DFT results

* orthorhombic LuFeO3 (Pnma), on the r2SCAN+U structure: HLE17 calculated band-gap energy 1.84 eV [experiment: band gap = 2.06 eV (orthorhombic perovskite, powder, UV-vis absorbance)]
* CsInCl3 (I4/m): optB86b-vdW calculated band-gap energy 1.78 eV [experiment: optical gap = 3.0 eV (charge-ordered distorted double perovskite, 300 K, optical absorbance)]
* defect chalcopyrite CdIn2Te4 (I-4), on the r2SCAN+rVV10 structure: PBE0 calculated band-gap energy 2.26 eV [experiment: band gap = 1.15 eV (indirect)]
* hexagonal InGaO3 (P63/mmc), on the r2SCAN structure: HLE17 calculated band-gap energy 2.44 eV [experiment: InGaO3 (β-Ga2O3 type, C2/m): band gap = 3.3 eV (approximate)]
* Bi12TiO20 (I23), on the r2SCAN structure: PBEsol-1/2 calculated band-gap energy 4.11 eV [experiment: band gap = 3.1 eV (sillenite, single crystal)]
* α-Fe2O3 (R-3c): HSEsol calculated band-gap energy 3.32 eV [experiment: band gap = 2.1 eV (α, corundum type)]
* La2O2Te (I4/mmm): AM05 calculated band-gap energy 2.01 eV
* CuNb3O8 (P21/c): GGA-PBE calculated band-gap energy 0.79 eV [experiment: band gap = 1.27 eV (powder, optical absorption edge)]
* RbH2PO4 (I-42d): r2SCAN+rVV10 calculated band-gap energy 6.20 eV
* scheelite CaWO4, on the r2SCAN structure: an optimally tuned hybrid with spin-orbit coupling calculated band-gap energy 6.57 eV
* inverse spinel CoFe2O4 (Imma): LAK calculated band-gap energy 0.23 eV
* alpha-Al2O3 (R-3c), on the r2SCAN structure: DD-r2SCANH calculated band-gap energy 10.18 eV [experiment: band gap = 8.8 eV (α, 300 K)]
* wurtzite BeO (P63mc), on the r2SCAN structure: DD-r2SCANH calculated band-gap energy 11.73 eV [experiment: band gap = 10.5 eV (wurtzite, approximate value)]
* Cs2TeI6 (Fm-3m), on the r2SCAN+rVV10 structure: HSE calculated band-gap energy 1.77 eV [experiment: optical gap = 1.59 eV (UV-vis reflectance)]
* monoclinic MoO2 (P21/c): r2SCAN+rVV10 calculated band-gap energy 0.00 eV
* Ba2Cu3O4Cl2 (I4/mmm): vdW-DF2 calculated band-gap energy 0.00 eV
* K2SiO3 (P21/c): HSE (remark: it relaxed far from the starting structure) calculated band-gap energy 5.40 eV
* AgPd(IO3)3 (P-1): r2SCAN0 calculated band-gap energy 4.54 eV
* Cs2Ba3(P2O7)2 (P212121), on the r2SCAN structure: r2SCANh calculated band-gap energy 6.38 eV
* LaVI5O16 (P21/c): B3LYP calculated band-gap energy 3.97 eV
* EuMnO3 (Pnma): r2SCANh calculated band-gap energy 0.00 eV
* Ba2ZnV2O8 (P21/c): B3LYP calculated band-gap energy 5.40 eV
* kesterite Cu2ZnSnS4: r²SCAN calculated band-gap energy 0.47 eV
* Pr2Te4O11 (C2/c): HSE (remark: 4f levels left out) calculated band-gap energy 4.76 eV
* rock-salt AgF (Fm-3m): OFR2 calculated band-gap energy 0.00 eV [experiment: band gap = 2.8 eV (rocksalt, indirect)]
* BSb (F-43m), on the r2SCAN structure: DD-RSH-CAM with spin-orbit coupling calculated band-gap energy 1.04 eV
* stannite-type Cu2CdSnSe4, on the r2SCAN structure: HISS calculated band-gap energy 1.00 eV [experiment: band gap = 0.89 eV (tetragonal)]
* α-Mg3Sb2, on the r2SCAN+rVV10 structure: HSE calculated band-gap energy 0.61 eV [experiment: band gap = 0.82 eV (α, 298 K)]
* smithsonite (ZnCO3) (R-3c): r2SCAN0 calculated band-gap energy 7.13 eV
* Pb3Bi(PO4)3 (Cc): revTPSS calculated band-gap energy 3.87 eV
* calcite-type VBO3: PBE0 calculated band-gap energy 3.61 eV
* wurtzite CdS, on the r2SCAN+rVV10 structure: HSE calculated band-gap energy 2.22 eV [experiment: band gap = 2.42 eV]